Calculated properties

cubic niobium [Fm-3m]; DFT (PBE); near-Fermi-level density of states (DOS, window half-width ≈ 0.2 eV) 1.530 states/eV per atom; Fermi velocity averaged over the Fermi surface 4.906 10⁵ m/s
ordered Ta0.5Nb0.5STe, free-standing 2D crystal; PW91; near-Fermi-level density of states (DOS, window half-width ≈ 0.2 eV) 0.835 states/eV per atom
rhombohedral MnCr2TiO6 [R3]; PET-OMat-S (machine-learned potential) (remark: without LO-TO splitting); top zone-centre optical mode 690 1/cm
PbSe2O5 [P21/c], -1% uniaxial strain along [010]; DFT (PBE); theoretical VBM–CBM gap 3.2 eV
tetragonal LuLaSn6 [P4/mmm]; SevenNet-0 (machine-learned potential); average volume per atom 27 Å³ per atom
rhombohedral B2AsSb [R3m], +2% strain along the [0001] axis, no transverse cell relaxation; DFT (PBEsol); total energy per atom referenced to zero strain 5.268 meV per atom; tension-positive uniaxial stress 5.513 GPa
KAgGeF6 [F-43m]; DFT (PBE); D_calc 3.525 g/cm^3; average distance from each atom to its closest neighbor 2.040 angstrom; lattice constant a 8.566 angstrom; average of the 6 shortest interatomic distances from the Ge site 1.839 angstrom
La2CoCuSb4 [P-4m2]; DFT (PBEsol); net magnetization 0.1 Bohr magnetons per atom
hexagonal Cu2AsCl [P-6m2]; PBE+D3(BJ); theoretical VBM–CBM gap 0.0 eV
silver bromide, free-standing 2D crystal; DFT (PBEsol); ionization energy 6.3 eV
orthorhombic SnTiSi2O8 [Pmmm]; DFT (PBE); formation energy from the elements -2.3 eV per atom
monoclinic iron(II) iodide [C2/m]; rVV10; D_calc 5.467 g/cm^3; average distance from each atom to its closest neighbor 2.832 angstrom; lattice constant a 7.124 angstrom; lattice constant b 3.997 angstrom; c-axis length 6.606 angstrom; angle β between the conventional lattice vectors a and c 90.30 deg [expt.: FeI2 (hexagonal, P-3m1): density = 5315 kg/m³ (298 K)]
cubic AlCo [Pm-3m], keeping the TiCo lattice; DFT (PBE); C44 88.32 GPa; max. atomic spin moment m_s 0.000 Bohr magnetons; ν_VRH 0.213; longitudinal sound velocity v_l (polycrystalline) 5.773 km/s; polycrystalline shear wave velocity 3.487 km/s; Θ_D (elastic) 484.4 K [expt.: unstrained AlCo (Pm-3m): Debye temperature = 630 K (calorimetric, adiabatic low-temperature calorimetry)]
monoclinic ordered InSbS1.5Te1.5 [Cm]; DFT-LDA; average volume per atom 26 Å³ per atom
cubic perovskite lanthanum aluminate, uniaxial strain ε = +1% along [110]; DFT (PBE); D_calc 6.373 g/cm^3; average distance from each atom to its closest neighbor 2.065 angstrom; minimum first-shell distance around La 2.694 angstrom; maximum distance from La to its first-shell neighbors 2.723 angstrom; average transverse strain -0.211 % [expt.: unstrained LaAlO3 (perovskite, R-3c): density = 6.532 g/cm³ (from unit-cell volume)]
trigonal ordered Cd0.5Zn0.5O [P3m1], -1.5% biaxial (0001) strain at constant perpendicular cell length; HSE06 hybrid DFT; theoretical E_g (direct) 0.811 eV
cubic ordered MgS0.5Se0.5 [F-43m]; DFT (PBE); ΔE relative to the P-4m2 configuration 2.243 meV per atom
TaVO4 [P-421m], on the lattice of TaNbO4; DFT-LDA; near-Fermi-level density of states (DOS, window half-width ≈ 0.4 eV) 0.429 states/eV per atom; electron spin polarization in an energy window around E_F 71.33 %; max. atomic spin moment m_s 1.589 Bohr magnetons
hexagonal Ni4SiO7 [P63]; PBE+U; average volume per atom 10 Å³ per atom
trigonal TiNbV2N4 [P3m1], (0001) in-plane biaxial strain of -4.5%; DFT (PBE); average volume per atom 11 Å³ per atom
trigonal zinc silicon phosphide [P3m1]; DFT (PBE); average volume per atom 20 Å³ per atom
orthorhombic Ru3Co [Pmm2], keeping the Ru3Ir lattice; DFT (PBEsol); average distance from each atom to its closest neighbor 2.632 angstrom; average of the 12 shortest interatomic distances from the Co site 2.664 angstrom
rhombohedral copper scandium oxide [R-3m], keeping the CuInO2 lattice; DFT (PBEsol); average distance from each atom to its closest neighbor 1.933 angstrom; average of the 6 shortest interatomic distances from the Sc site 2.166 angstrom
tetragonal YPaO4 [I41/amd], (001) in-plane biaxial strain of +4.5%; r2SCAN meta-GGA; strain along the (001) plane normal -2.082 %
rhombohedral ScZnInO4 [R3m], (0001) in-plane biaxial strain of +1%; DFT (PBE); strain along the (0001) plane normal -0.818 %
hexagonal vanadium nitride [P63mc], at p = 8 GPa; DFT (PBE); theoretical VBM–CBM gap 0.0 eV [expt.: VN (NaCl type, Fm-3m) at ambient pressure: band gap = 0 eV (a metal, no gap)]
As3SbSeTe5 [Cm]; DFT (PBE); theoretical VBM–CBM gap 0.4 eV
Hf2Ti3O10 [R-3m], at 15 GPa; DFT (PBE); average volume per atom 9 Å³ per atom
monoclinic PtNi3Ge4 [Pm]; DFT (PBE); near-Fermi-level density of states (DOS, window half-width ≈ 0.2 eV) 0.329 states/eV per atom
Hf2Zr3N5 [R-3m], -1.5% biaxial strain in the (0001) plane; DFT (PBE); near-Fermi-level density of states (DOS, window half-width ≈ 0.2 eV) 0.334 states/eV per atom; total energy per atom referenced to zero strain 7.864 meV per atom; mean in-plane stress σ_∥ (positive = tensile) -7.029 GPa
iron selenide, free-standing 2D crystal, +1% equibiaxial in-plane strain; DFT (PBEsol) (remark: doubtful); average distance from each atom to its closest neighbor 2.287 angstrom; vertical height h between the lowest and highest atoms 2.744 angstrom; minimum first-shell distance around Fe 2.287 angstrom; maximum distance from Fe to its first-shell neighbors 2.588 angstrom
AlB3N4 [Amm2], at 2 GPa; r2SCAN+rVV10; theoretical VBM–CBM gap 2.8 eV